Simulation summary

HISS gives Ta2Nb3Ti2 [R-3m] a volume of 17.7 Å³/atom.

HSEsol gives Sc5SeS4 [Immm] (-1% uniaxial strain along [100]) a volume of 17.4 Å³/atom.

DFT (r2SCAN) predicts that Sn6S2PoTe3 [C2/m] (+2.25% uniaxial strain along [010]) has a volume of 30.7 Å³/atom.

DFT (r2SCAN) predicts that Ta3O8 [Pmma] has a volume of 13.4 Å³/atom. Experiment gives it a volume of 13.02 Å³/atom (diffraction).